First-principles data

cubic NbIr2 in Fd-3m | r2SCAN | volume 15.9 Å³ per atom
perovskite SrBiO3 | r2SCAN-L | volume 15.6 Å³ per atom [experiment: volume 15.38 Å³/atom (diffraction)]
Lu4Pd5In in P4/mmm | PBEsol | volume 19.0 Å³ per atom
Pb3SnSeSTe2 in Pm, Pm order with 40% unlike pairs | HSE06 | volume 30.9 Å³ per atom
tetragonal LiAgIn2Se4 in I-4 | HISS | volume 26.9 Å³ per atom
Cu2Sn2Te3 in P21/c, at 2 GPa | PET-OMAD-S (machine-learned potential) | volume 23.0 Å³ per atom
rhombohedral RbGeCl3 (rubidium germanium trichloride) in R-3 | HSE06 | volume 39.3 Å³ per atom [experiment: RbGeCl3 (P21/m): volume 30.86 Å³/atom (diffraction)]
triclinic C6H6In2F2O4 in P-1, external pressure of 0.5 GPa | r2SCAN+D3(BJ) | volume 10.4 Å³ per atom
MgCrGaO4 in Imma | PBEsol (remark: not the ground state) | volume 10.1 Å³ per atom
C5FeSe5 in C2/c, -1% biaxial strain in the (100) plane | r2SCAN+rVV10 | volume 24.4 Å³ per atom
triclinic Ag2CdZn3Ga2S8 in P1, external pressure of 2 GPa | r2SCAN | volume 20.7 Å³ per atom
tetragonal Lu2CrAlO6 in P4/mmm | AM05 (remark: not the ground state) | volume 10.2 Å³ per atom
monoclinic Rh2NiSe6 in C2/m | PET-OMat-S (machine-learned potential) | volume 19.2 Å³ per atom
monoclinic Ba3Al3CdAu4 in Cm | r2SCAN | volume 25.9 Å³ per atom
cubic UNi5 in F-43m | BEEF-vdW | volume 13.1 Å³ per atom
rhombohedral Sn2Cd3S2Se3 in R3m | r2SCAN | volume 23.6 Å³ per atom